Simulation summary

When P substituting for O in scheelite-type PbWO4 (I41/a) (1 in 16) is calculated with PBE0 (remark: doubtful), the calculated widest gap in the density of states around EF is 1.839 eV. As measured, undoped PbWO4 (I41/a) has an optical gap of 4.2 eV (room-temperature reflectance maximum). We ran DFT-r2SCAN on the (11-20) surface of Ga2NP (P3m1) (5.3 Å film) and found that its calculated direct band gap is 1.633 eV. When Cl substituting for O (Cl_{O}) (site 1 of 2) in BaZrO3 (I4/mcm, No. 140) (1/18 substitution) is calculated with SevenNet-0 (machine-learned potential), the energy of substitution is 2.96 eV. We ran DFT-PBEsol on a neutral Sb-on-As antisite (site 2 of 4) in Ga5As4Sb (Cm) (30-atom cell, from the pure elements) and found that its E_form is 0.45 eV. When InGaAsP (P3m1, No. 156) is calculated with DFT-PBEsol (remark: doubtful: the gap is so narrow that the bands may be crossed or inverted), the calculated bandgap is 0.06 eV. When SrIn2As2 (P63/mmc, No. 194) is calculated with DFT-PBEsol (remark: doubtful: it includes the strain energy of another functional's geometry), the ΔHf is -0.56 eV atom⁻¹. When neutral antisite Co on the Sb sublattice (Co_{Sb}) in TiCoSb (R3m, No. 160) (24-atom supercell, -2% in-plane biaxial strain, (111)-oriented in the ordered crystal's frame, pure-element reservoirs) is calculated with SevenNet-l3i5 (machine-learned potential), the E_form is 2.49 eV. When the (0001) surface of α-quartz SiO2 (P3221) (16.3 Å film) is calculated with MACE-MPA-0+D3(BJ) (machine-learned potential), the γ_surf is 2.37 J/m^2. Experiment gives SiO2 (quartz, P3121) a mean surface energy of 0.78 J/m² (powder).